{"formula": "cubic BaNbO3", "xc": "anisotropic Eliashberg theory in r²SCAN", "anisotropic Eliashberg T_c (r2SCAN) [K]": 0.0}
{"formula": "cubic Ho3Cu3Sb4", "sg": "No. 220", "xc": "HSE06", "remark": "4f levels left out", "calculated E_g (direct) [eV]": 0.70}
{"formula": "monoclinic TiV(PO4)2", "sg": "No. 12", "case": "temperature: 300", "xc": "Boltzmann equation in the hybrid HSE06", "remark": "without scattering by spins, k-mesh untested", "Tr(κ_ph)/3 at 300 K at the HSE06 level [W/(m·K)]": 16.7, "lowest principal lattice thermal conductivity (LTC) at 300 K from an HSE06 phonon BTE calculation [W/(m·K)]": 13.68, "HSE06 Boltzmann-transport lattice thermal conductivity anisotropy (highest/lowest direction) at 300 K": 1.46}
{"formula": "orthorhombic BaZn2Si2O7", "sg": "No. 63", "xc": "phonons at Γ and the response to a field (r²SCAN)", "ε_s (AMSET input)": 9.0, "ħω_po [meV]": 40}
{"formula": "L12 scandium trialuminide", "xc": "r²SCAN, from the Fermi surface", "mean plasma frequency [eV]": 5.94}
{"formula": "HfSiO4", "sg": "I41/amd", "xc": "PBE0", "heat of formation [eV/atom]": -3.32, "observed": "formation enthalpy -3.542 eV/atom (powder, 298 K, drop solution calorimetry)"}
{"formula": "orthorhombic Ca2Ag5", "sg": "No. 72", "xc": "isotropic Eliashberg theory in r²SCAN", "superconducting T_c within the isotropic approximation to Eliashberg theory [K]": 0.0}
{"formula": "cubic Sc3SbO", "sg": "No. 221", "xc": "r²SCAN+rVV10", "shear modulus μ [GPa]": 12, "modulus of elasticity [GPa]": 35}
{"formula": "tetragonal Mg2Zn3SeS4", "sg": "No. 119", "case": "temperature: 300", "xc": "HSE06", "maximum directional lattice thermal conductivity κ_lat at T = 300 K (BTE with HSE06 force constants) [W/(m·K)]": 15.91, "isotropic average of κ_l at 300 K in the absence of isotopic disorder (HSE06 Boltzmann transport calculation) [W/(m·K)]": 14.27, "four-phonon scattering fraction for heat-carrying phonons at 300 K (BTE, HSE06) [%]": 11.1, "MFP below which phonons contribute 50% of κ_lat at 300 K (HSE06, BTE) [nm]": 115.1, "a-axis lattice thermal conductivity at 300 K (BTE, HSE06) [W/(m·K)]": 15.91, "κ_L along b at 300 K (BTE, HSE06) [W/(m·K)]": 15.91}
{"formula": "tetragonal KPd6Se2", "sg": "No. 123", "xc": "r2SCAN", "volume per atom [Å3/atom]": 19.0}
{"formula": "LaCuTeS", "sg": "P21/c", "xc": "HSE06 with spin-orbit coupling where it matters, at 300 K", "hole density-of-states effective mass (HSE06) [m0]": 0.39, "conduction-band DOS effective mass from HSE06 [m0]": 0.52}
{"formula": "monoclinic Ti5TaN6", "sg": "No. 12", "xc": "r²SCAN with the coupling to phonons", "γ (r2SCAN) [mJ/(mol K²)]": 23.61}
{"formula": "monoclinic CuSn2As3 (100)", "sg": "No. 9", "xc": "r2SCAN", "surface energy per unit area [J m-2]": 0.65}
{"formula": "orthorhombic HfCu6Al6", "sg": "No. 71", "xc": "r2SCAN", "B_0 [GPa]": 138}
{"formula": "orthorhombic NaCuZrS3", "sg": "No. 63", "xc": "r2SCAN", "volume per atom [Å3/atom]": 19.5}
{"formula": "orthorhombic CuAlSeS", "sg": "No. 24", "xc": "HSE06, on the structure from r²SCAN+rVV10, of the electrons alone, at long wavelengths", "Δn (HSE06)": 0.005, "n (HSE06)": 2.436}
{"formula": "TaVC2", "sg": "R-3m", "case": "(10-14) surface", "xc": "r2SCAN", "surface energy per unit area [J m-2]": 1.52}
{"formula": "rhombohedral Ta2Mo2O11", "sg": "No. 166", "xc": "r²SCAN+D4", "volume per atom [Å3/atom]": 15.4}
{"formula": "Na2Er(CO3)(PO4)", "sg": "P21/m", "xc": "PBE0", "volume per atom [Å3/atom]": 13.8}
{"formula": "orthorhombic silver indium sulfide (010)", "xc": "r²SCAN+rVV10", "ionization potential (IP) [eV]": 6.03}
{"formula": "Ge3P4", "sg": "P-43m", "xc": "phonons at Γ and the response to a field (r²SCAN)", "ε_s (AMSET input)": 15.6, "ħω_po [meV]": 38}
{"formula": "tetragonal Ti5Zn2Al", "sg": "No. 139", "xc": "r2SCAN", "remark": "the magnetic order is undecided", "maximum local magnetic moment [Bohr magnetons]": 0.56, "magnetic polarization J [T]": 0.21, "spin polarization ratio at the Fermi energy (absolute value) [%]": 1}
{"formula": "tetragonal Mn3Co4Al", "sg": "No. 123", "xc": "r2SCAN", "B_0 [GPa]": 202}
{"formula": "tetragonal MgHgGe2P4 (103)", "sg": "No. 82", "xc": "r2SCAN", "remark": "may be polar", "surface energy per unit area [J m-2]": 0.78}